D022 vanadium trialuminide by vdW-DF-cx -> N(E) within ~0.2 eV of E_F 0.249 states/eV per atom, ⟨v_F⟩ 2.004 10⁵ m/s
NdInOSe2 (P4/nmm), at 3 GPa by BEEF-vdW -> N(E) within ~0.2 eV of E_F 0.932 states/eV per atom, DOS spin polarization near E_F 96.68 %, highest spin moment of any atom 2.914 Bohr magnetons
Tl₃Pd₂ (P3̄m1), under biaxial strain of -2.4% in the (101̄0) plane, other dimensions fixed by r2SCAN+SOC -> N(E) within ~0.2 eV of E_F 0.269 states/eV per atom
ZrGeS₃Te (P3m1) by r2SCAN -> N(E) within ~0.2 eV of E_F 0.184 states/eV per atom
Pd₃ScMg₂ (P4/mmm), +1.5% uniaxial strain parallel to [110] by PBEsol -> N(E) within ~0.2 eV of E_F 0.442 states/eV per atom, energy relative to the unstrained structure 1.215 meV atom⁻¹, applied uniaxial stress (σ > 0 for tension) 1.097 GPa
V3Al (Pm-3n), +0.75% uniaxial strain along [110] by LDA -> N(E) within ~0.2 eV of E_F 1.620 states/eV per atom, highest spin moment of any atom 0.000 Bohr magnetons
Pb₂PtCaO₆ (Cmmm), +3% uniaxial strain parallel to [100] by MS-B86bl (remark: doubtful: the average over energy may be far from the value at the Fermi level itself, and can even change the other way) -> N(E) within ~0.2 eV of E_F 0.298 states/eV per atom
Mo (Im-3m), -1% uniaxial strain along [110] by r2SCAN -> N(E) within ~0.2 eV of E_F 0.566 states/eV per atom, ⟨v_F⟩ 8.418 10⁵ m/s, directionally averaged bare plasma frequency 8.734 eV, (ρλ)_avg over directions 6.180 10⁻¹⁶ Ω m², energy relative to the unstrained structure 1.655 meV atom⁻¹, applied uniaxial stress (σ > 0 for tension) -3.338 GPa [experiment: Mo (Im-3m): product of resistivity and mean free path 7.7 10⁻¹⁶ Ω m² (film, 295 K, by Fuchs' model, Fuchs-Sondheimer fit of resistivity against thickness); unstrained Mo (Im-3m): plasma energy 5.78 eV (from infrared Drude fit, optical)]
Rh₂AlSc (Fm3̄m), lattice fixed to that of ScZrRh₂ by mBEEF -> N(E) within ~0.2 eV of E_F 0.197 states/eV per atom, ⟨v_F⟩ 4.587 10⁵ m/s
Ga₃MgSr (I4̄m2) by r2SCAN -> N(E) within ~0.2 eV of E_F 0.246 states/eV per atom
CSi₃ (P6̄m2), biaxially strained by +0.75% in the (0001) plane by rSCAN -> N(E) within ~0.2 eV of E_F 0.119 states/eV per atom
MoTi₃ (Immm) by HISS -> N(E) within ~0.2 eV of E_F 0.750 states/eV per atom, ⟨v_F⟩ 3.834 10⁵ m/s
NbSiAs (P4/nmm) by SG4 -> N(E) within ~0.2 eV of E_F 0.196 states/eV per atom
W₂TaHfC₄ (Cmmm), lattice fixed to that of HfTaNb₂C₄ by PBEsol -> N(E) within ~0.2 eV of E_F 0.372 states/eV per atom
MgScPt (Cmcm) by HSE06 -> N(E) within ~0.2 eV of E_F 0.498 states/eV per atom
Au₂Ti₃ (I4/mmm) by r2SCAN -> N(E) within ~0.2 eV of E_F 1.174 states/eV per atom
Rh₃IrYCa (R3m), [0001], [11̄00] shear strain component = +3.6% by PBEsol -> N(E) within ~0.2 eV of E_F 0.826 states/eV per atom, energy relative to the unstrained structure 4.135 meV atom⁻¹, shear stress 2.091 GPa
Sc₂N (P6₃mc), biaxially strained by +3.6% in the (112̄0) plane by LDA -> N(E) within ~0.2 eV of E_F 0.960 states/eV per atom, energy relative to the unstrained structure 26.56 meV atom⁻¹, ⟨σ_∥⟩ (tension positive) 7.470 GPa
Cu₂Mg₂Ba (I4/mmm), +0.75% uniaxial strain parallel to [001] by r2SCAN -> N(E) within ~0.2 eV of E_F 0.538 states/eV per atom
Ti2InN (R-3m) by SOGGA -> N(E) within ~0.2 eV of E_F 0.597 states/eV per atom, ⟨v_F⟩ 2.510 10⁵ m/s
ordered Hf₁.₅Ti₀.₅Pd (P4mm), biaxially strained by -2.4% in the (001) plane by r2SCAN -> N(E) within ~0.2 eV of E_F 0.671 states/eV per atom, ⟨σ_∥⟩ (tension positive) -2.547 GPa
dinickel boride (I4/mcm), -2.4% uniaxial strain parallel to [001] by PBEsol -> N(E) within ~0.2 eV of E_F 0.637 states/eV per atom, energy relative to the unstrained structure 4.829 meV atom⁻¹, applied uniaxial stress (σ > 0 for tension) -7.545 GPa
CuPdAsO (P4/nmm) by HISS -> N(E) within ~0.2 eV of E_F 0.384 states/eV per atom
AuAg₂SbTe₄ (I4̄2m) by PBEsol -> N(E) within ~0.2 eV of E_F 0.361 states/eV per atom, G_H 11.33 GPa, VRH-averaged elastic modulus E 31.62 GPa, elastic stiffness c11 61.07 GPa, elastic stiffness c12 46.59 GPa, elastic stiffness c13 45.63 GPa